When a neutral potassium monovacancy (VK) in K2 Nb1 O6 Ta1 in Fm-3m (40-atom simulation cell, with respect to the elemental phases) is calculated with GGA-PBEsol, the formation energy is 4.43 eV. When a sheet of alpha-SnO in P4/nmm (2 layers) is calculated with r2SCAN+rVV10, the electron affinity is 3.55 eV. Measurements on SnO (P4/nmm) find an electron affinity of 3.8 eV (printed film about 4 nm thick, UPS). When Ba2 O6 Sc1 Ta1 in P4/mmm is calculated with GGA-PBEsol, the volume is 13.8 Å³/atom. When the (110) surface of L21 LaCu2In (4.8-Å-thick slab) is calculated with PBE+D4, the density of states within about 0.2 eV of the Fermi level is 0.674 states/eV per atom. When the (110) surface of B1 CsF (12.8-Å-thick slab) is calculated with RPBE (remark: doubtful: it includes the strain energy of another functional's geometry), the surface energy is 0.15 J/m2. When the (001) surface of anatase-type ZrO2 in I4_1/amd (10.8-Å-thick slab) is calculated with GGA-PBE, the calculated band gap is 3.15 eV. As measured, bulk ZrO2 (phase not stated) has a band gap of 5.8 eV. We ran PBE+D3(BJ) on a neutral nitrogen monovacancy (VN) (next to 2 Ge and 1 Si) in Ge3 N8 Si3 in R3 (28-atom simulation cell, with respect to the elemental phases) (remark: doubtful: it includes the strain energy of another functional's geometry) and found that its formation energy is 3.28 eV. When Au1 Ge1 Y1 in P6_3mc is calculated with SevenNet-0 (machine-learned potential), the volume is 21.4 Å³/atom. As measured, it has a volume of 20.52 Å³/atom (diffraction). When a two-dimensional (2D) nanosheet of S5 Se1 Sn3 in Cm (layer count 2) is calculated with PBE+D3(BJ) (remark: doubtful), the electron affinity is 5.12 eV. We ran HSE06@PBE on the (001) surface of Rb2CaH4 in I4/mmm (14.6 Å film) and found that its ionization potential is 4.79 eV. When a slab model of the (111) surface of As2 Ni1 (approx. thickness 10 Å, P instead of the outermost As) is calculated with GGA-PBEsol, the work function is 5.06 eV. We ran SevenNet-l3i5 (machine-learned potential) on La1 O8 Ta2 Y1 in P2 and found that its formation energy is -3.25 eV/atom. We ran GGA-PBE on Ge3 Pb1 S1 Se2 Te1 in Pm (remark: doubtful: it includes the strain energy of another functional's geometry) and found that its formation energy is -0.24 eV/atom. When a neutral molybdenum monovacancy (VMo) (site 2 of 2) in Mo2 S8 Ta1 W1 in Pmm2 (24-atom simulation cell, with respect to the elemental phases) is calculated with vdW-DF-cx (remark: doubtful: it includes the strain energy of another functional's geometry), the formation energy is 6.82 eV. We ran GGA-PBEsol on a boron substitutional on silicon (BSi) in β-Si3N4 in P6_3/m (1 of 12 replaced) (remark: doubtful: the moment doesn't fit the electron count, so bands are partly filled on this k-mesh) and found that its calculated widest gap near the Fermi level is 4.034 eV and its calculated gap between filled and empty levels is 0.000 eV. Experiment gives undoped Si3N4 (amorphous) a band gap of 5.0 eV (298 K). When the neutral lithium interstitial (Li_i) in Ga1 In1 O4 Zn1 in R3m (28-atom supercell) is calculated with WC, the calculated widest gap near the Fermi level is 1.278 eV and the calculated gap between filled and empty levels is 0.000 eV. Experiment gives undoped Ga1 In1 O4 Zn1 (R-3m) a band gap of 3.27 eV (powder, optical gap). When the (10-10) surface of SnSiC2 in P63mc (8.7 Å film) is calculated with GGA-PBE, the calculated band gap is 0.00 eV. When the (11-20) surface of Zn2SSe in R3m (7.8 Å film) is calculated with GGA-PBEsol, the ionization potential is 5.87 eV. We ran PBE+D3(BJ) on a two-dimensional (2D) nanosheet of 4H-SnS2 (layer count 2) and found that its cleavage energy is 0.33 J/m2. We ran GGA-PBEsol on the (11-20) surface of CdZnO2 in P3m1 (13.5 Å film) and found that its electron affinity is 5.18 eV. When zinc-blende SnC in F-43m is calculated with GGA-PBEsol, the formation energy is 0.74 eV/atom. When an antimony substitutional on silicon (SbSi) in Ge3 Ir4 Si1 in R3 (1 of 4 replaced) is calculated with r²SCAN (remark: doubtful: the average over energy may be far from the value at the Fermi level itself, and can even change the other way), the density of states within about 0.4 eV of the Fermi level is 0.212 states/eV per atom. When the neutral copper interstitial (Cu_i) in rhombohedral LaOF (24-atom supercell) is calculated with WC, the net spin moment of the cell is 1 μB and the largest spin moment on one atom is 0.339 μB. When a slab model of the (100) surface of Si1 Ti1 (approx. thickness 11 Å, Ta instead of the outermost Ti) is calculated with LDA+SOC, the work function is 4.19 eV.